## Bi4 I4 S1 Se3 [Pm]
PET-MAD-S 1.6+D3(BJ) (machine-learned potential) results
lowest optical phonon at the zone centre (negative if imaginary): 24.91 cm⁻¹

## WMoN2 [P-3m1], +3.6% biaxial strain in the (0001) plane
PBE+rVV10L results
density of states within about 0.2 eV of the Fermi level: 0.467 states/eV per atom
mean Fermi velocity: 6.735 10⁵ m/s
energy relative to the unstrained cell: 49.80 meV/atom
mean in-plane stress, positive in tension: 20.74 GPa

## Cu2 In1 Sb1 [P6̄m2]
SevenNet-0 (machine-learned potential) results
lowest optical phonon at the zone centre (negative if imaginary): 76.12 cm⁻¹

## Al4 As3 P1 [P3m1]
GW (G₀W₀@PBE) results
theoretical smallest direct gap: 2.483 eV

## Ag1 Ba2 Sb1 [Fm3̄m], under +1.12% shear between [110] and [001]
revPBE+D3(BJ) results
energy relative to the unstrained cell: 0.324 meV/atom
shear stress: 0.273 GPa

## C3 Hf4 N1 [R3̄m], ε_biax = +1.2% in the (112̄0) plane
PBEsol results
volume: 12.2 Å³/atom

## Ga4PAs3 [Pm], at 0.5 GPa
PET-OMAD-S+D3(BJ) (machine-learned potential) results
volume: 21.2 Å³/atom

## Ga1 In1 O4 Zn1 [R3m], at the lattice parameters of GaCdInO₄
r²SCAN results
theoretical smallest direct gap: 1.362 eV
measured: unstrained Ga1 In1 O4 Zn1 (R-3m): band gap 3.5 eV (single crystal)

## BiFeS3 [R3m], at 8 GPa
r²SCAN results
remark: doubtful
net moment: 0.51 μB/atom

## Cd4 Mg1 S5 [R3m]
MACE-MPA-0 (machine-learned potential) results
lowest optical phonon at the zone centre (negative if imaginary): 28.08 cm⁻¹

## C1 Hf2 N1 [R3̄m], ε_biax = +0.5% in the (0001) plane
MACE-MPA-0 (machine-learned potential) results
volume: 12.0 Å³/atom

## C1 Hf2 N3 V2 [C2/m]
PBEsol results
volume: 10.2 Å³/atom

## Cd1 Mg1 Se2 [P6₃mc]
RPBE+D3 results
theoretical smallest direct gap: 1.464 eV

## S5 Se3 Sn4 [Cm], ε_biax = -1.5% in the (100) plane
PBEsol results
remark: doubtful: the gap is so narrow that the bands may be inverted
mean electron mass: 0.35 m_e

## Nb₇Co₆ μ phase, ε_biax = +4.5% in the (0001) plane
PBE results
strain normal to the (0001) plane: -3.322 %

## Bi2 Ge1 Te4, freestanding sheet, +3% in-plane biaxial strain
PET-MAD-S 1.6 (machine-learned potential) results
energy relative to the unstrained cell: 10.38 meV/atom
mean in-plane stress, positive in tension: 2.279 N/m

## B6AsSb5 [P3m1]
SevenNet-0 (machine-learned potential) results
shear modulus (Hill average): 43.99 GPa
Young's modulus (Hill average): 117.5 GPa
elastic constant C11: 187.0 GPa
elastic constant C12: 89.33 GPa
elastic constant C13: 79.38 GPa
elastic constant C33: 200.0 GPa

## Hf1 W1 [Cmmm]
PBEsol results
volume: 17.8 Å³/atom

## Hf1 Mo1 N2 [P3̄m1], P3̄m1-type order, 25% pairs of dissimilar atoms
r²SCAN results
density of states within about 0.4 eV of the Fermi level: 0.388 states/eV per atom
energy relative to the P3m1 order: -10.07 meV/atom

## Se4 Ti1 Zr1 [P4/mmm]
PBEsol results
theoretical band gap: 0.00 eV

## C5 Si4 Sn1 [P3m1]
GW (G₀W₀@PBE) results
theoretical band gap: 1.69 eV

## TaVO5 [Cmmm], at 3 GPa
CHGNet 0.3.0 (machine-learned potential) results
volume: 17.3 Å³/atom
measured: TaVO5 (Pnma) at ambient pressure: volume 16.19 Å³/atom (diffraction)

## Pb1 Si9 [R3m], pressurized to 6 GPa
PBE results
lattice constant a: 3.859 Å
lattice constant c: 47.98 Å
density: 3.702 g/cm³
mean distance to the nearest neighbour: 2.342 Å
shortest distance from Si to its first shell of neighbours: 2.297 Å
longest distance from Si to its first shell of neighbours: 2.609 Å

## In6 Ni4 Rb1 [P6̄m2], at the lattice parameters of RbAu₄In₆
SCAN results
density of states within about 0.4 eV of the Fermi level: 0.645 states/eV per atom

## cubic K2SnCl6 [Fm-3m], +2.25% biaxial strain in the (001) plane
PBE results
energy relative to the unstrained cell: 1.150 meV/atom
mean in-plane stress, positive in tension: 0.329 GPa

## CsGeFI2 [P4/mmm]
rev-vdW-DF2 results
energy of formation: -1.54 eV/atom

## Zr3WGe3Si5 [P2], +6.75% shear strain between [010] and [100]
PBE results
mean distance to the nearest neighbour: 2.644 Å
shortest distance from Zr to its first shell of neighbours: 2.681 Å
longest distance from Zr to its first shell of neighbours: 3.521 Å

## I1 Mg1 P1 Zn1, freestanding sheet, +2% in-plane uniaxial strain perpendicular to the shortest lattice vector
MACE-MPA-0+D3(BJ) (machine-learned potential) results
energy relative to the unstrained cell: 1.420 meV/atom
uniaxial stress, positive in tension: 0.822 N/m

## HfTiVTe6 [P3m1]
LDA results
remark: doubtful: it includes the strain energy of another functional's geometry
energy of formation: -0.59 eV/atom

## Cd1 O6 Si2 Sn1 [C2/c]
PBEsol results
lowest optical phonon at the zone centre (negative if imaginary): 61.29 cm⁻¹

## Pt3 S1 Se5 [R3], ε_biax = +1.5% in the (0001) plane
PBE+D3(BJ) results
remark: doubtful
density of states within about 0.2 eV of the Fermi level: 0.210 states/eV per atom

## Al1 La2 O6 Sc1 [P4/mmm]
HSE06 results
theoretical smallest direct gap: 4.364 eV